{"compound": "Sn2Ge3Pb3", "space_group": "Pm", "method": "SevenNet-0 (machine-learned potential)", "bulk modulus K [GPa]": 37}
{"compound": "GeS", "system": "sheet", "method": "PBEsol", "valence band maximum below the vacuum level [eV]": 4.52}
{"compound": "MoSeTe", "space_group": "R3m", "system": "+2.4% biaxial strain in the (0001) plane", "method": "LDA", "lowest optical phonon frequency at Γ (imaginary shown as negative) [cm-1]": 139.5}
{"compound": "Ge3Si2C", "space_group": "P3m1", "system": "-1% biaxial strain in the (0001) plane", "method": "SCAN", "density of states within about 0.2 eV of the Fermi energy [states/eV per atom]": 0.077}
{"compound": "Li2Ag3", "space_group": "I4/mmm", "method": "PBEsol", "enthalpy of formation [eV per atom]": -0.15}
{"compound": "Ti3Fe6Sn2C", "space_group": "P-3m1", "method": "LAK", "mean atomic volume [Å3/atom]": 12.8}
{"compound": "K2SiO3", "space_group": "C2/c", "method": "rev-vdW-DF2", "remark": "doubtful", "direction-averaged hole mass m_h (harmonic mean) [mₑ]": 3.530}
{"compound": "Zn2STe", "space_group": "R3m", "method": "PBEsol", "bulk modulus K [GPa]": 60}
{"compound": "face-centered cubic Co", "method": "PBE", "bulk modulus K [GPa]": 216, "experimental value": "bulk modulus = 182 GPa (300 K)"}
{"compound": "rock-salt SnSe", "space_group": "Fm-3m", "method": "rev-vdW-DF2", "crystallographic density D_x [g/cm³]": 6.000, "mean nearest-neighbour distance [Å]": 3.013, "length of lattice vector a [Å]": 6.026, "minimum distance from Sn to any other atom [Å]": 3.013, "experimental value": "a = 6.02 Å (halite, 298 K); SnSe (orthorhombic distorted rock salt, Pnma): density = 6.18 g/cm³ (300 K)"}
{"compound": "Pb3SnSe4", "space_group": "P4/mmm", "method": "GFN1-xTB (tight binding)", "mean atomic volume [Å3/atom]": 25.0}
{"compound": "B20 CoSi", "space_group": "P2_13", "system": "+1.5% biaxial strain in the (111) plane", "method": "r2SCAN", "calculated E_gap [eV]": 0.00}
{"compound": "Sc3InGaN5", "space_group": "Cm", "system": "-1.2% biaxial strain in the (001) plane", "method": "PET-OMat-S (machine-learned potential)", "ΔE vs. the undeformed cell [meV/atom]": 3.551, "average of the two in-plane principal stresses (tension taken as positive) [GPa]": -4.137}
{"compound": "AgNiPCl", "space_group": "R3m", "method": "PBEsol", "crystallographic density D_x [g/cm³]": 5.925, "mean nearest-neighbour distance [Å]": 2.325, "length of lattice vector a [Å]": 3.199, "unit-cell edge length c [Å]": 22.11, "average nearest-neighbor distance at the 6-coordinate Cl site [Å]": 2.673}
{"compound": "Mo2CoNi2", "space_group": "I4mm", "system": "on the lattice of Fe2CoNi2", "method": "AM05", "magnetization M [μ_B/atom]": 0.29}
{"compound": "SrCaZr2O6", "space_group": "P4/mmm", "method": "HSE06@PBE", "calculated E_gap [eV]": 5.19}
{"compound": "alpha-MoSi2", "space_group": "I4/mmm", "system": "-2.4% uniaxial strain along [001]", "method": "PBE", "density of states within about 0.2 eV of the Fermi energy [states/eV per atom]": 0.079, "ΔE vs. the undeformed cell [meV/atom]": 12.24, "uniaxial stress (tension positive) [GPa]": -12.18}
{"compound": "InGaO3", "space_group": "R3c", "system": "on the lattice of InAlO3", "method": "PBE", "calculated E_gap [eV]": 2.15, "experimental value": "unstrained InGaO3 (β-Ga2O3 type, C2/m): band gap = 3.3 eV (approximate)"}
{"compound": "Mg2CdZnS4", "space_group": "P3m1", "method": "PET-OMAD-S+D3(BJ) (machine-learned potential)", "lowest optical phonon frequency at Γ (imaginary shown as negative) [cm-1]": 41.09}
{"compound": "Ga2InB3N6", "space_group": "P3m1", "method": "r2SCAN+D4", "density of states within about 0.4 eV of the Fermi energy [states/eV per atom]": 0.208}
{"compound": "rhombohedral GeSe", "space_group": "R3m", "system": "at 2 GPa", "method": "PBE", "mean atomic volume [Å3/atom]": 22.5, "experimental value": "GeSe (Pnma) at ambient pressure: volume = 22.91 Å³/atom (diffraction)"}
{"compound": "Fe4STe3", "space_group": "P4mm", "method": "PET-OMat-S (machine-learned potential)", "remark": "doubtful: it includes the strain energy of another functional's geometry", "ΔE relative to Pmm2 [meV/atom]": -29.32}
{"compound": "Mg3Cd3Zn2S8", "space_group": "C2/m", "system": "at 6 GPa", "method": "PET-OMat-S (machine-learned potential)", "mean atomic volume [Å3/atom]": 17.5}
{"compound": "rock-salt SrO", "space_group": "Fm-3m", "method": "PBEsol", "crystallographic density D_x [g/cm³]": 5.089, "mean nearest-neighbour distance [Å]": 2.567, "length of lattice vector a [Å]": 5.133, "average nearest-neighbor distance at the 6-coordinate O site [Å]": 2.567, "experimental value": "density = 4.99 g/cm³ (cubic, single crystal, 300 K), a = 5.16 Å (rocksalt, 298 K)"}
{"compound": "Ga4Se3S", "space_group": "P3m1", "system": "-2% biaxial strain in the (0001) plane", "method": "PET-OMat-S+D3(BJ) (machine-learned potential)", "ΔE vs. the undeformed cell [meV/atom]": 7.600, "average of the two in-plane principal stresses (tension taken as positive) [GPa]": -2.680}
{"compound": "LaLuAl2O6", "space_group": "I-42m", "system": "+2% biaxial strain in the (001) plane", "method": "r2SCAN", "calculated E_gap [eV]": 4.61}
{"compound": "Cs4HfTiCl12", "space_group": "R-3m", "method": "PBEsol", "remark": "doubtful", "direction-averaged hole mass m_h (harmonic mean) [mₑ]": 2.010}
{"compound": "Sr2CaO3", "space_group": "P-3m1", "system": "-1.2% biaxial strain in the (0001) plane", "method": "PBE", "remark": "without LO-TO splitting", "maximum zone-center phonon frequency (no LO-TO splitting) [cm-1]": 465}
{"compound": "Co3Sn3Si", "space_group": "Cm", "method": "r2SCAN", "enthalpy of formation [eV per atom]": 0.03}
{"compound": "PbNb2O6", "space_group": "R3", "system": "+1% biaxial strain in the (0001) plane, other dimensions held", "method": "HSE06@PBE", "calculated E_gap [eV]": 4.50}
{"compound": "Ga4SiO8", "space_group": "C2/m", "system": "at 1.5 GPa", "method": "mBJ", "electron effective mass m* [mₑ]": 0.39}
{"compound": "L12 TiPd3", "method": "LDA", "density of states within about 0.2 eV of the Fermi energy [states/eV per atom]": 0.543, "average band velocity magnitude at E_F [10⁵ m/s]": 2.146}